First-principles data

Hf$_{8}$C$_{5}$ in R$\bar{3}$m, #166, W substituting for Hf (WHf) (3-fold site), 1 in 16 | DFT-PBEsol | near-Fermi-level density of states (DOS, window half-width ≈ 0.4 eV) 0.362 states/eV per atom
Bi$_{2}$Sb$_{2}$SeTe$_{5}$ in P1, #1 | SevenNet-l3i5+D3(BJ) (machine-learned potential) | average volume per atom 31.6 Å3/atom
Ge$_{3}$Si in P1, #1, Al substituting for Ge (AlGe) (site 1 of 9), 1 in 27 | MACE-MPA-0 (machine-learned potential) | ΔE$_{sub}$ 0.24 eV
CdSe in P6$_{3}$/mmc, #194, (11$\bar{2}$0) surface plane, 6.1 Å film | DFT-PBE | γ$_{surf}$ 0.24 J/m2
Rb2CaHfSe4 in C2/m | DFT-PBEsol | formation energy -1.49 eV atom⁻¹
HfTiSi$_{4}$ in P2$_{1}$/m, #11, neutral Hf vacancy (VHf), 24-atom cell, from the pure elements | vdW-DF-cx (remark: doubtful: it includes the strain energy of another functional's geometry) | ΔE$_{f}$ 3.27 eV
Pb2SSe in P4/mmm, (110) surface, 6.0 Å film | DFT-PBEsol | mean nearest-neighbour (NN) spacing 2.741 Å | film thickness (nucleus to nucleus) 2.879 Å | minimum interatomic distance 2.670 Å
Cd3HgZn4Se8 in R3m, neutral Cd interstitial, 32-atom cell | PBE+D3 | calculated widest band gap in the vicinity of the Fermi level 0.205 eV | calculated occupied-unoccupied gap 0.205 eV
Al3NP2 in P3m1, C substituting for N, 1 in 4 | DFT-PBE | calculated widest band gap in the vicinity of the Fermi level 0.391 eV | calculated occupied-unoccupied gap 0.000 eV
CoNiSi$_{4}$ in R$\bar{3}$m, #166 | DFT-PBEsol | average volume per atom 12.6 Å3/atom
NbVO5 in Cc, neutral Cu interstitial, 28-atom cell | DFT-r2SCAN | total spin magnetic moment of the cell 1 Bohr magnetons | largest atomic spin magnetic moment 0.612 Bohr magnetons
HfTi$_{4}$N$_{5}$ in R$\bar{3}$m, #166 | DFT-r2SCAN | lattice parameter a 3.044 Å | cell parameter along the c axis 37.12 Å
ferroelectric orthorhombic ZrO$_{2}$, (100) surface plane, 7.9 Å film | optB88-vdW (remark: doubtful: it includes the strain energy of another functional's geometry) | γ$_{surf}$ 1.55 J/m2 [experiment: ZrO2 (phase not stated): mean surface energy = 0.6 J/m²]
CoFe in R$\bar{3}$m, #166, neutral Co vacancy (VCo), 32-atom cell | DFT-PBE | average displacement of first-nearest-neighbor atoms away from the defect site -0.036 Å | maximum change in position of a host atom 0.059 Å
Th$_{2}$SiGe in Pmc2$_{1}$, #26, (010) surface plane, 11.7 Å film | DFT-PBEsol | vacuum work function 3.45 eV
MnFe$_{6}$ in C2/m, #12, (100) surface plane, 4.4 Å film | DFT-PBE | vacuum work function 4.20 eV
SnSiO$_{4}$ in P$\bar{4}$2$_{1}$m, #113, (100) surface plane, 9.1 Å film | DFT-r2SCAN | IP 7.72 eV
antimonselite (Sb$_{2}$Se$_{3}$) | PBEsol+D3(BJ) (remark: doubtful: it includes the strain energy of another functional's geometry) | formation energy -0.22 eV atom⁻¹ [experiment: formation enthalpy = -127.6 kJ/mol (orthorhombic, 298 K)]
YSc$_{2}$AlN$_{4}$ in P2/m, #10, Ga substituting for Al (GaAl), 1 in 4 | DFT (LDA) | lattice parameter a 5.474 Å | length of lattice vector b 3.162 Å | cell parameter along the c axis 5.522 Å | mean distance between the dopant and its 6 nearest neighbours 2.252 Å | relative change in volume per atom 0.588 %
Ga3Se2S in Cm, sheet, 2 layers | rev-vdW-DF2 (remark: doubtful) | CBM depth below vacuum 4.43 eV
Ti$_{5}$SiN$_{8}$ in I$\bar{4}$, #82, neutral H interstitial defect (H$_{\mathrm{i}}$), 28-atom cell, from the pure elements | LAK (remark: doubtful: it includes the strain energy of another functional's geometry) | ΔE$_{f}$ 0.48 eV
LaAgOS in P4/nmm, #129, (100) surface plane, 4.1 Å film | DFT-r2SCAN | CBM depth below vacuum 3.19 eV
Y$_{3}$ScB$_{8}$ in P6/mmm, #191 | DFT-r2SCAN | crystallographic density D$_{x}$ 4.726 g/cm^3 | mean nearest-neighbour (NN) spacing 2.129 Å | lattice parameter a 6.528 Å | cell parameter along the c axis 3.791 Å | avg. distance from Y to its 12 NNs 2.684 Å | avg. distance from Sc to its 12 NNs 2.641 Å
epsilon-InSe in P$\bar{6}$m2, #187, neutral In-on-Se antisite defect (InSe) (site 1 of 2), under -2% of biaxial strain in the (0001) plane, 32-atom cell | PBE+D4 (remark: doubtful: the moment doesn't fit the electron count, so bands are partly filled on this k-mesh) | calculated widest band gap in the vicinity of the Fermi level 0.271 eV | calculated occupied-unoccupied gap 0.000 eV [experiment: undoped InSe (P-6m2): band gap = 1.31 eV (4 K, near-band-edge photoluminescence peak)]